Calculated properties

According to r²SCAN, CdMnOS in #129 (remark: not the ground state) has an average DOS within approximately ±0.2 eV of the Fermi level of 0.237 states/eV per atom, a spin polarization around the Fermi energy of 54.38 % and a largest atomic spin magnetic moment of 4.242 μ_B.
According to r²SCAN, Sb₂Ga₃As₅ in #44 has a cell volume per atom of 27.7 A^3/atom.
According to r²SCAN, CdGa₂ in #139 has a G_VRH of 6.68 GPa, a Young's modulus (Voigt–Reuss–Hill average) of 19.29 GPa, an elastic stiffness coefficient c11 of 64.90 GPa, an elastic stiffness coefficient c12 of 57.98 GPa, an elastic stiffness coefficient c13 of 45.95 GPa and an elastic stiffness coefficient c33 of 80.71 GPa.
According to HSE06+D3(BJ), Sn₂NbSe₂Te₄ in #156 has an average DOS within approximately ±0.2 eV of the Fermi level of 0.288 states/eV per atom.
According to LAK, Al₄ZrGeS₁₀ in #38 (remark: doubtful) has an electron effective mass m* of 0.93 mₑ.
According to rev-vdW-DF2, InGa₇Te₂Se₆ in #156 (+2.4% (0001) biaxial strain, out-of-plane dimension fixed) has a strain energy of 8.472 meV per atom and a mean in-plane stress σ∥ (positive = tensile) of 2.069 GPa.
According to SevenNet-l3i5 (machine-learned potential), Pb2HgS2Cl2 in C2/m (+2% biaxial strain in the (001) plane) has a strain energy of 3.002 meV per atom and a mean in-plane stress σ∥ (positive = tensile) of 0.710 GPa.
At the PBEsol level, NiRhPdGa in #216 (-2% biaxial strain parallel to (001)) shows a D_calc of 10.81 g/cm³, an average nearest-neighbor distance of 2.566 Å, a d_min(Pd–first shell) of 2.566 Å, a distance from Pd to its farthest first-shell neighbor of 2.566 Å and a perpendicular strain ε⊥ along the (001) normal of 3.805 %.
According to LAK, Ba₂FeNbO₆ in #123 (initially P4/mmm) has a magnetic moment of 0.49 μB per atom.
According to HSEsol, Pt4NiCuGa2 in P4/mmm has an average DOS within approximately ±0.2 eV of the Fermi level of 0.306 states/eV per atom.
According to GFN1-xTB (tight binding), Zr₃Se₂ in #139 (pressurized to 1.5 GPa) has a theoretical bandgap energy of 0.00 eV.
At the vdW-DF-cx level, C49 ZrSi₂ shows a theoretical bandgap energy of 0.00 eV. In experiments on it, the band gap is 0 eV (metallic, no gap).
According to LDA, Cs₂N₃Br in #127 (remark: doubtful: it includes the strain energy of another functional's geometry) has an enthalpy of formation of -0.95 eV atom⁻¹.
At the MS-PBEl level, K₃BrI₂ in #44 shows a theoretical bandgap energy of 4.48 eV.
At the TASK level, In2PbMnCl6 in R-3 shows a magnetic moment of 0.50 μB per atom.
According to SevenNet-l3i5 (machine-learned potential), Y₂Pt₄PbGa in #164 has a cell volume per atom of 20.4 A^3/atom.
According to HLE17, In2S2Te in R3m has a theoretical bandgap energy of 0.00 eV.
According to r²SCAN, V₂Cu₅Ni in #115 has a cell volume per atom of 11.8 A^3/atom.
At the r²SCAN level, HfSi₄C₄Sn in #8 shows a d_min(Si–first shell) of 1.842 Å and a distance from Si to its farthest first-shell neighbor of 1.938 Å.
At the PBEsol+U level, Sc₆MgZnO₂ in #225 shows an average DOS within approximately ±0.2 eV of the Fermi level of 0.492 states/eV per atom.
At the HSE06 level, PbTe in #194 (+2% strain applied along the [0001] axis) shows a cell volume per atom of 35.3 A^3/atom. Measurements on unstrained PbTe (Fm-3m) find a volume of 33.90 Å³/atom (diffraction).
At the r2SCAN+D3(BJ) level, C₄N₅Se₃ in #2 (pressurized to 4.5 GPa) shows a cell volume per atom of 12.5 A^3/atom.
According to HSE06+D3, C₇H₉N in #43 (pressurized to 0.5 GPa) has a cell length a of 13.54 Å, a lattice parameter b of 14.33 Å, a lattice constant c of 6.124 Å, a D_calc of 1.198 g/cm³, an average nearest-neighbor distance of 1.131 Å and a d_min(H–first shell) of 1.082 Å. Measurements on C7H9N (Fdd2) find a = 13.782, b = 14.805, c = 6.317 Å (120 K, diffraction, on the paper's own axes).
According to PBEsol, HfInSn in Cmcm has a cell volume per atom of 21.7 A^3/atom.
According to rev-vdW-DF2, SnS in #11 has an enthalpy of formation of -0.59 eV atom⁻¹. In experiments on SnS (Pnma), the formation enthalpy is -100 kJ/mol (298 K).
At the HSE06 level, Ru₂CoPt₄Cu in #123 (-1.5% (001) biaxial strain, out-of-plane dimension fixed) shows an average DOS within approximately ±0.2 eV of the Fermi level of 0.533 states/eV per atom, a spin polarization around the Fermi energy of 1.73 % and a largest atomic spin magnetic moment of 2.389 μ_B.
According to HSE12, C4H4As8 in P21/c has a theoretical minimum direct band gap of 1.294 eV.
At the PBEsol level, MgCoCl₃I in #1 shows a magnetic moment of 0.50 μB per atom.
According to HSE06, InGaS₃ in #169 (pressurized to 1.5 GPa) has a theoretical bandgap energy of 3.33 eV. As measured, InGaS3 (P61) at ambient pressure has a band gap of 2.73 eV (imaging spectroscopic ellipsometry).
According to r2SCAN+rVV10, CdLa₂MnO₆ in #146 (R3 chemical order, 57% hetero-pairs) has a largest atomic spin magnetic moment of 2.648 μ_B.
At the PET-OMat-S (machine-learned potential) level, Co2Ni7 in P-31m (remark: without LO-TO splitting) shows an ω_max(Γ) of 269 cm⁻¹.
According to PBEsol, LaMnPtGe₂ in #119 (-3% biaxial strain parallel to (001)) has a theoretical bandgap energy of 0.00 eV.